{"compound": "K₂ReH₉", "space_group": "P-62m", "method": "r2SCAN+rVV10, corrected for spin-orbit coupling", "formation energy [eV per atom]": -0.32}
{"compound": "K₃B₆O₁₀Cl", "space_group": "R3m", "method": "MS2", "formation energy [eV per atom]": -2.43}
{"compound": "Cs₃Cu₂I₅", "space_group": "Pnma", "method": "revPBE", "remark": "it relaxed far from the starting structure", "formation energy [eV per atom]": -1.02}
{"compound": "Hg₃AsS₄Cl", "space_group": "P6₃mc", "method": "BLYP", "remark": "it relaxed far from the starting structure", "formation energy [eV per atom]": -0.13}
{"compound": "Y₃Sc₂Al₃O₁₂", "space_group": "Ia-3d", "method": "vdW-DF3-opt2", "formation energy [eV per atom]": -3.64}
{"compound": "Ca₅(BO₃)₃F", "space_group": "Cm", "method": "HSE06", "formation energy [eV per atom]": -3.10}
{"compound": "Ta₂NiS₅", "space_group": "Cmcm", "method": "r2SCAN", "formation energy [eV per atom]": -1.07}
{"compound": "α-SrSiO₃", "space_group": "C2/c", "method": "revPBE", "formation energy [eV per atom]": -2.87, "experimental value": "formation enthalpy -1633.9 kJ/mol (298 K)"}
{"compound": "Pb₄Ga₄GeS₁₂", "space_group": "P-42₁c", "method": "r2SCAN+rVV10", "formation energy [eV per atom]": -0.74}
{"compound": "Magnéli phase V₅O₉", "space_group": "P-1", "method": "HSEsol", "formation energy [eV per atom]": -2.71, "experimental value": "formation enthalpy -3393 kJ/mol, or -2.512 eV/atom (powder, 298.15 K, combustion calorimetry)"}
{"compound": "MoB-type WB", "method": "r2SCAN0", "formation energy [eV per atom]": -0.40, "experimental value": "formation enthalpy -17 kcal/mol (298 K)"}
{"compound": "BaSnS₂", "space_group": "P2₁/c", "method": "r2SCAN+rVV10, corrected for spin-orbit coupling", "formation energy [eV per atom]": -1.53}